Hf2Ta5NbC8 (R3m) by r²SCAN+SOC (remark: doubtful: it includes the strain energy of another functional's geometry) => E_f -0.85 eV/atom
In5ScSb2Te4 (#1) by DFT-r2SCAN => E_f -0.45 eV/atom
Sn2GaIn (#123), zinc-for-indium substitution (ZnIn), on 1 of 8 sublattice sites by DFT (LDA) (remark: doubtful: the cells may differ in a second way, such as a distortion that only some of them made, so their differences needn't come from the stated change) => near-Fermi-level density of states (DOS, window half-width ≈ 0.4 eV) 0.470 states/eV per atom
FeTl2LiF6 (#225) by GW (G0W0 from HSE06) => theoretical width of the largest electronic gap close to EF 6.375 eV, theoretical ε(lowest unoccupied) − ε(highest occupied) 6.375 eV
Ga2RuFe3 (#1) by DFT-r2SCAN => magnetic moment 1.49 μ_B/atom
SrP2 (001) (#14), slab thickness = 5.9 Å by sX-LDA => theoretical Eg (direct) 0.628 eV; vs measured: bulk SrP2 (P21/c): smallest direct gap 1.5 eV (UV-vis spectroscopy)
SrAuP (P63/mmc), Ni substituting for Au, 1 in 8 by DFT-HSE06 (remark: doubtful: it includes the strain energy of another functional's geometry) => ΔE_sub 0.02 eV
AlCo2Si2 (#164) by mTASK => near-Fermi-level density of states (DOS, window half-width ≈ 0.4 eV) 0.290 states/eV per atom
GeP (germanium monophosphide), neutral phosphorus on the germanium site (PGe) in a sheet, phosphorus-rich, 48 atoms/cell by r²SCAN+D3(BJ)-ATM => formation enthalpy 1.26 eV
Pd8Au2Te (C2/m), (100) surface, 20.6 Å film by BLYP (remark: doubtful: it includes the strain energy of another functional's geometry) => surface energy 0.98 J/m²
RhCaSb2 (11-20) (#160), slab thickness = 8.5 Å by DFT-PBEsol => surface energy 0.80 J/m²
Cu (copper) (#225), substitutional beryllium impurity (BeCu), with 3.7% beryllium by DFT-r2SCAN => length of lattice vector a 3.565 angstrom, doped-site bond distance d_avg, averaged over the 12 nearest neighbours 2.493 angstrom, relative variation of the volume per atom -0.878 %
AgBr3 (11-20) (#166), slab thickness = 8.4 Å by DFT-r2SCAN => surface energy 0.08 J/m²
Pd3Te2 (#155) by DFT-r2SCAN => E_f -0.41 eV/atom
Ir4LaB4 (#86), neutral interstitial hydrogen (H_i), 36-atom simulation cell by DFT-HSE06 => near-Fermi-level density of states (DOS, window half-width ≈ 0.4 eV) 0.215 states/eV per atom
Ta2VHfGe2 (#107) by DFT-PBEsol => theoretical band gap Eg 0.00 eV